r2SCAN meta-GGA run on Ba2MgAu3Zn4 (space group P-4m2, no. 115), Ag at the Mg position (AgMg), substitution level 1/4 finished: unit cell dimension a = 4.490 Å, c-axis length = 11.38 Å, average bond length at the dopant site (4 nearest neighbors) = 2.640 Å, lattice volume change on a per-atom basis = -0.435 %
GGA-PBEsol run on ZrTiAg (space group I4mm, no. 107), (1 0 0) face, t_film = 9.3 Å finished: near-Fermi-level density of states (DOS, window half-width ≈ 0.2 eV) = 1.211 states/eV per atom
r2SCAN meta-GGA run on Li8N2Te (space group I4_1md, no. 109), Se at the Te position (SeTe), substitution level 1/4 finished: calculated largest E_g near the Fermi energy = 2.811 eV, calculated HOMO-LUMO energy gap ΔE_HL = 2.811 eV
r²SCAN+D3(BJ)-ATM run on Ti4VAl2C3 (space group R3m, no. 160), neutral C vacancy (Vac(C)) (site 2 of 3), 40-atom simulation cell finished: near-Fermi-level density of states (DOS, window half-width ≈ 0.4 eV) = 0.430 states/eV per atom
r2SCAN meta-GGA run on U2CrN3 (space group Immm, no. 71), (0 1 0) face, t_film = 7.4 Å (remark: doubtful: it includes the strain energy of another functional's geometry) finished: E_surf = 1.9 J m⁻²
HSE06 hybrid DFT run on Zr3Pd2Al (space group P4/mmm, no. 123), Ta at the Zr position (TaZr) (next to 4 Al, 4 Pd and 4 Zr), substitution level 1/12 finished: near-Fermi-level density of states (DOS, window half-width ≈ 0.4 eV) = 0.708 states/eV per atom
DFT-LDA run on Ga5P2As2Sb (space group C2, no. 5) (remark: doubtful: it includes the strain energy of another functional's geometry) finished: formation enthalpy = -0.3 eV/atom
HSE06 hybrid DFT run on AgMnO2 (space group C2/m, no. 12) (remark: not the ground state) finished: calculated band gap = 1.9 eV [experiment: band gap = 1.43 eV (powder, indirect optical transition)]
PET-MAD-S 1.6 (machine-learned potential) run on CsNa2P (space group Pmmn), neutral H interstitial, 32-atom cell, from the pure elements finished: energy of formation = -0.2 eV
r2SCAN meta-GGA run on Ba2NiOsO6 (space group Fm-3m) finished: unit cell dimension a = 8.035 Å [experiment: a = 8.043 Å (295 K, synchrotron X-ray powder diffraction)]
HSE06 hybrid DFT run on LaPO4 (space group P21/c) finished: unit cell dimension a = 6.497 Å, unit-cell edge length b = 7.103 Å, c-axis length = 8.274 Å, lattice angle β of the conventional cell = 126.0 degrees [experiment: a = 6.839, b = 7.075, c = 6.508 Å (monazite, P21/n setting, powder XRD, on the paper's own axes)]
r2SCAN meta-GGA run on PtGeSb (space group P2_1/c, no. 14), (0 1 0) face, t_film = 6.4 Å finished: VBM depth below vacuum = 4.5 eV